Calculated properties

PBEsol predicts that orthorhombic AuIn (space group Pnma) has a volume of 21 Å³ per atom.
BEEF-vdW predicts that tetragonal Fe₂CoPt (space group I4/mmm) has a volume of 13 Å³ per atom.
MACE-MPA-0 (machine-learned potential) predicts that monoclinic In₂Cu₅Ir₅ (space group P2/c) (2 + 2 superlattice) has a volume of 15 Å³ per atom.
SevenNet-0 (machine-learned potential) predicts that Nb3In (space group Pm-3n) has a volume of 19 Å³ per atom. When it is measured, the volume is 18.64 Å³/atom (diffraction).
PBEsol predicts that Cr2CoB2 (space group Immm) has a volume of 9 Å³ per atom.
GFN1-xTB (tight binding) gives rhombohedral TiVN₂ (space group R3̄m) (1 + 1 superlattice) a volume of 8 Å³ per atom.
PET-MAD-S 1.6 (machine-learned potential) predicts that NiAs-type IrSn has a volume of 19 Å³ per atom. In the lab, it shows a volume of 19.05 Å³/atom (diffraction).
r2SCAN gives C15 NbCo2 (space group Fd-3m) a volume of 12 Å³ per atom. As measured, NbCo2 (Fd-3m) has a volume of 12.95 Å³/atom (diffraction).
HSE12s gives Pt3PdCoNiSi6 (space group Pm) a volume of 13 Å³ per atom.
PBEsol predicts that orthorhombic RbKO₂ (space group Aem2) (1 + 1 superlattice) has a volume of 20 Å³ per atom.
PBEsol predicts that cubic Ba₂RuNbO₆ (space group Fm3̄m) has a volume of 13 Å³ per atom.
HSE06 predicts that orthorhombic Sr₂LiAgIn₄Sn₂ (space group Amm2) (1 + 1 superlattice) has a volume of 27 Å³ per atom.